We ran PET-OMat-S (machine-learned potential) on Li2HgSnSeTe3 (Cm) (+2.4% uniaxial strain along [010]) and found that its average volume per atom is 32 Å^3/atom.
We ran r²SCAN on BiPO4 (Cmcm) (remark: without LO-TO splitting) and found that its highest phonon wavenumber at q = 0 (without LO–TO splitting) is 1051 cm^-1. In the lab, BiPO4 (P21/c) shows a highest zone-centre phonon of 1076 cm⁻¹ (FTIR of powder).
When GeSi₆C₇ (R3m) is calculated with PET-OMAD-S (machine-learned potential), the formation energy is -0.2 eV per atom.
When Rb2BaThS4 (P2/m) is calculated with PET-OMat-S+D3(BJ) (machine-learned potential), the isotropic shear modulus μ (Hill approximation) is 20.11 GPa, the Young's modulus E in the Hill approximation is 50.73 GPa, the ν_H is 0.262, the longitudinal sound speed in the polycrystalline material is 3.762 km/s, the polycrystalline shear wave velocity is 2.137 km/s and the Θ_D (elastic) is 223.9 K.
When HfRh2Pt (P4/mmm) is calculated with GGA-PBEsol, the average volume per atom is 15 Å^3/atom.
When Sr2NiCuAs2 (P-6m2) (on the lattice of Sr2NiCuP2) is calculated with GGA-PBEsol, the phonon-induced electrical resistivity parallel to the basal plane at 300 K is 11.65 uOhm cm, the electron-phonon coupling strength λ is 0.191 and the electron mean free path at 300 K is 13.07 nm.
We ran PBEsol+D3 on the magnesium zinc sulfide MgZn₂S₃ (I4̄m2) (P = 3 GPa) and found that its average volume per atom is 19 Å^3/atom.
We ran PET-OMat-S (machine-learned potential) on intermetallic Co₄MnFe₃ (Im3̄m) and found that its bulk modulus is 179 GPa.
We ran PET-OMAD-S (machine-learned potential) on Nb2Co (I4/mcm) and found that its lowest Γ-point phonon frequency excluding acoustic modes (imaginary reported as negative) is 122.8 cm^-1.
When intermetallic CrRh₄ (I4/m) is calculated with GGA-PBEsol, the average volume per atom is 13 Å^3/atom.
When SrCaO2 (I41/amd) is calculated with DD-r2SCANH, the computed lowest direct bandgap is 6.144 eV.
We ran r²SCAN on SrCoO₆Br (P312) (uniaxial strain ∥ [0001]: +1%, transverse dimensions constant) and found that its lowest Γ-point phonon frequency excluding acoustic modes (imaginary reported as negative) is 121.9 cm^-1, its average ε_∞ is 5.099 and its long-wavelength index of refraction (isotropic average) is 2.258.
When antiperovskite Co3MgC (Pm-3m) is calculated with GGA-PBEsol, the density of states within about 0.2 eV of the Fermi energy is 0.707 states/eV per atom, the spin polarization near E_F is -49.66 % and the maximum spin magnetic moment on a single atom is 0.379 Bohr magnetons.
We ran GGA-PBEsol on the tungsten vanadium carbide WVC₂ (R3̄m) and found that its average volume per atom is 10 Å^3/atom.
When the calcium palladium rhodium phosphide CaPdRhP₂ (I4̄m2) (constrained to the CaPdNiP₂ lattice) is calculated with r²SCAN, the product of resistivity and electron mean free path along the c direction is 10.22 10⁻¹⁶ Ω m².
When Cs4BiSb3N4 (Cm) is calculated with HSE (remark: doubtful: it relaxed to a cell whose proportions differ from the given one's by over 8%), the formation energy is -0.2 eV per atom.